First-principles data

Compound & Symmetry & Theory & Calculated lowest direct bandgap [eV] & experiment \\
\hline
β-GaS & P63/mmc & HSE & 2.635 & smallest direct gap = 3.05 eV \\